Calculated properties

BN (boron nitride) in F-43m, pressurized to 20 GPa by PET-OMAD-S (machine-learned potential) → K0 445 GPa; vs expt.: BN (c-BN, F-43m) at ambient pressure: bulk modulus 398.6 GPa
rutile GeO2 in P42/mnm, at 4 GPa by PET-OMAD-S (machine-learned potential) → K0 246 GPa; vs expt.: GeO2 (rutile type, P42/mnm): bulk modulus 265 GPa (K' fixed at 4, high-pressure X-ray diffraction)
CoOs3Al4 in Im-3m by LDA → K0 248 GPa
InBr (indium(I) bromide) in Cmcm by PBEsol → K0 22 GPa
Zn3STe2 in I-4m2 by PBEsol+D3 → K0 73 GPa
ordered Si0.75Ge0.25O2 in Immm by PBEsol → K0 275 GPa
halite (table salt) by PET-OMAD-S (machine-learned potential) → K0 25 GPa; vs expt.: bulk modulus 24.9 GPa
Pb in Fm-3m by PET-OMAD-S (machine-learned potential) → K0 39 GPa; vs expt.: bulk modulus 46 GPa (fcc)
GaF3 (gallium trifluoride) in R-3c by PBEsol → K0 40 GPa; vs expt.: bulk modulus 28 GPa (powder, angle-dispersive X-ray diffraction up to 10 GPa)
Nb2Si2CN in P4mm by PBEsol → K0 240 GPa
CoMoSi4 in P4/mmm by MACE-MPA-0 (machine-learned potential) → K0 237 GPa
VFeSb in F-43m by PBEsol → K0 179 GPa
LaYCu2O4 in P2/m by MACE-MPA-0 (machine-learned potential) → K0 110 GPa
ZB indium(III) phosphide by PBEsol → K0 67 GPa; vs expt.: bulk modulus 71 GPa (cubic)
Na2PbO2 (sodium plumbite) in I4/mmm by SevenNet-l3i5 (machine-learned potential) → K0 30 GPa
AlSb (aluminum antimonide) in F-43m by PBEsol → K0 54 GPa; vs expt.: bulk modulus 58 GPa (zincblende)